Formula; Space group; Case; Theory; Atomic volume [Å³ per atom]; measured
CdMg3O8Zn4; No. 6; +1% uniaxial strain parallel to [001]; SevenNet-l3i5 (machine-learned potential); 12.9; -
BiGeSbSe4; No. 119; -; DFT-PBEsol; 26.3; -
Al2As3Ga2Sb; No. 38; -0.75% uniaxial strain parallel to [010]; DFT-PBEsol; 24.1; -
MoRu6Ti; No. 187; biaxial ε_∥ = -0.8%, (11-20) plane; DFT-PBEsol; 13.7; -
O5TaV; No. 107; -; PET-OMAD-S (machine-learned potential); 16.9; O5TaV (Pnma): volume 16.19 Å³/atom (diffraction)
fcc palladium; -; -; DFT-PBE; 15.3; volume 14.71 Å³/atom (diffraction)
CoFeNi; No. 44; -; BLYP; 11.6; -
BaCoOSe; Cmcm; -; SevenNet-l3i5 (machine-learned potential); 21.5; -
LaO8Ta2Y; No. 5; biaxial ε_∥ = -1.6%, (100) plane; DFT-PBEsol; 12.6; -
Cs2F6FeTl; No. 225; -; DFT-PBEsol; 19.1; -
GeNi4Si3; No. 6; -; PW91; 12.7; -
thortveitite-type In2Ge2O7; C2/m; at 3 GPa; DFT-PBE; 13.2; In2Ge2O7 (C2/m) at ambient pressure: volume 12.73 Å³/atom (300 K, diffraction)
Ni2B (dinickel boride); No. 140; biaxial ε_∥ = -1%, (110) plane; DFT-PBE; 8.7; unstrained Ni2B (I4/mcm): volume 8.82 Å³/atom (diffraction)
CuGeO2; No. 129; P = 5 GPa; DFT-PBE; 13.8; -
Pb3SSeTe; No. 44; -; DFT-PBE; 30.7; -
GeNi2Si; No. 26; biaxial ε_∥ = +1.2%, (001) plane; rev-vdW-DF2; 13.1; -